We ran AM05 on a (110) film of WNi2 (around 11 Å thick, {111} surface in the parent cubic setting) and found that its computed band gap is 0.00 eV.

We ran SG4 on the (001) face of Pd2Au8Ag (C2/m) (12.3 Å thick) and found that its computed band gap is 0.00 eV.

We ran DFT (r2SCAN) on Mg2CdHgTe3Se (P1) and found that its computed band gap is 1.50 eV.

When the (100) face of CsAuTe2Se (C2/c) (9.7 Å thick) is calculated with hybrid DFT (HSE06), the computed band gap is 0.96 eV.

When the (10-10) face of Mn5Rh (P-62m) (11.3 Å thick) is calculated with DFT-LDA, the computed band gap is 0.00 eV.

In experiments on bulk ZnCN2 (I-42d), the band gap is 4.32 eV (indirect gap). We ran HISS on the (110) face of ZnCN2 (I-42d) (9.3 Å thick) and found that its computed band gap is 5.24 eV.

When Zr2Sn3Se10 (C2/m) is calculated with HSE06+D3, the computed band gap is 1.24 eV.

When the (11-20) face of CsTlZn2Sb2 (P-3m1) (4.5 Å thick) is calculated with DFT (PBEsol), the computed band gap is 1.04 eV.

We ran hybrid DFT (HSE06) on the (101) face of Ca2Rh (I4/mcm) (11.5 Å thick) and found that its computed band gap is 0.00 eV.

We ran hybrid DFT (HSE06) on PdSnSe2 (R-3m) and found that its computed band gap is 0.00 eV.

When FeNiRh4S8 (F-43m) is calculated with HSE03 (remark: doubtful), the computed band gap is 0.42 eV.

When the (100) face of SrMnSb2 (P4/nmm) (4.4 Å thick) is calculated with hybrid DFT (HSE06) (remark: not the ground state), the computed band gap is 0.00 eV.